DFT results

Crystal & Symmetry & measured & Theory & Atomic volume [Å3/atom] \\
\hline
zircon (ZrSiO$_4$) & - & volume 10.91 Å³/atom (diffraction) & r²SCAN & 10.9 \\
RbLi(NO3)2 & P1, triclinic & - & r²SCAN & 14.7 \\
hexagonal La$_8$Ni$_5$Al$_3$I$_3$ & P$\bar{6}$m2 & - & r²SCAN & 29.7 \\
rhombohedral LiFeCrOsO$_6$ & R3 & - & r²SCAN & 10.2 \\
NaMnF3 & Pnma & volume 12.76 Å³/atom (diffraction) & r2SCAN+U+rVV10 & 12.4 \\
triclinic Hg$_4$CdO$_5$ & P1 & - & HSE06+D3 & 15.5 \\
orthorhombic Tl$_2$Cd$_2$Te$_3$ & Pnma & - & r²SCAN & 35.2 \\
Hf2Ti3Ni2Os3 & P4mm & - & r²SCAN & 15.1 \\
cubic Rb$_4$IBr$_3$ & Im$\bar{3}$m & - & rev-vdW-DF2 & 36.4 \\
orthorhombic V$_4$SeS$_3$ & Pmm2 & - & r²SCAN & 16.4 \\
orthorhombic SrBiO$_3$ & Pnma & SrBiO3 (P21/c): volume 15.38 Å³/atom (diffraction) & r²SCAN & 15.5 \\
orthorhombic CsK$_3$Sn$_4$ & Cmcm & - & r²SCAN & 53.3 \\
orthorhombic Mg$_3$ZnO$_4$ & Cmmm & - & r2SCANh & 9.3 \\
monoclinic CsNiO$_2$ & C2/c & - & r2SCAN+U & 20.4 \\
tetragonal Sr$_2$Zn$_3$As$_2$O$_2$ & I4/mmm & - & r2SCAN+rVV10 & 17.3 \\
cubic UMoTcSb & F$\bar{4}$3m & - & PBE & 18.7 \\
monoclinic Ta$_5$W$_2$Os$_2$ & C2/m & - & PBE & 16.8 \\
Tl3SrBr5 & P212121 & - & r2SCAN+rVV10 & 32.6 \\
tetragonal NaLaW$_2$O$_8$ & I4/m & - & r²SCAN & 13.8 \\
tetragonal Ti$_2$CoAu$_2$ & I4/mmm & - & r²SCAN & 15.6 \\
tetragonal Rb$_2$BaSnTe$_4$ & I$\bar{4}$2m & - & r2SCAN+rVV10 & 39.1 \\
triclinic (S$_2$Cl)(AsF$_6$) & P1 & - & r2SCAN+D4 & 17.4 \\
orthorhombic CaAgSn & Pnma & - & r²SCAN & 24.6 \\
rhombohedral BaSr$_2$CaCu$_2$ & R3m & - & r²SCAN & 38.9 \\
orthorhombic MnHPO$_4$·H$_2$O & Ama2 & - & r2SCAN+U+rVV10 & 9.7 \\
cubic KLi$_2$Rh & Fm$\bar{3}$m & - & r2SCANh & 19.0 \\
orthorhombic V$_2$N & Pmmn & - & r2SCAN+D3 & 10.3 \\
antifluorite Na2S & Fm-3m & volume 23.39 Å³/atom (diffraction) & r2SCAN+rVV10 & 22.7 \\
cubic Rb$_2$MnGeCl$_6$ & Fm$\bar{3}$m & - & HSE06 & 27.8 \\
monoclinic Li$_2$Fe$_3$OsO$_8$ & Cc & - & r2SCAN+U & 10.4 \\
Sr5PdCd2 & Fmmm & - & r²SCAN & 36.6 \\
CrNi3 & I4/mmm & - & r²SCAN & 10.9 \\